Computed values

Within HSE06, ThBr₂Cl₂ (space group C2/m) is found to have a calculated least direct gap of 4.84 eV.
BaZnAsP (space group Imm2, No. 44) was studied in HSE06, where its calculated least direct gap equals 0.47 eV.
Within HSE06, RbFeSeS (space group Immm, No. 71) is found to have a calculated least direct gap of 2.27 eV.
Within HSE06, LiAgBr2 (space group Pmc21) is found to have a calculated least direct gap of 3.73 eV.
Ag$_2$InRhF$_8$ (space group P$\bar{1}$, No. 2) was studied in HSE06, where its calculated least direct gap equals 3.11 eV.
Within r2SCAN, ScTeCl (space group Pmmn, No. 59) is found to have a calculated least direct gap of 0.97 eV.
Tl$_2$Cu$_2$SiS$_4$ (space group Ibam, No. 72) was studied in r²SCAN+rVV10, where its calculated least direct gap equals 1.35 eV.
Within HSE06, Cd2OF2 (space group P-4m2) is found to have a calculated least direct gap of 1.94 eV.
kesterite CZTS was studied in HSE06, where its calculated least direct gap equals 1.31 eV and its calculated band gap with spin-orbit coupling equals 1.31 eV.
Na2(NO3)Cl (space group Pnma) was studied in HSE06, where its calculated least direct gap equals 5.32 eV.
sapphire (alumina) was studied in HSE06, where its calculated least direct gap equals 8.10 eV. Experimentally, it has a band gap of 8.8 eV.
Within HSE06, Ta$_4$Ir$_5$Sb$_5$ (space group I$\bar{4}$, No. 82) (non-spin-polarized) is found to have a calculated least direct gap of 2.06 eV and a density of 13.07 g/cm³.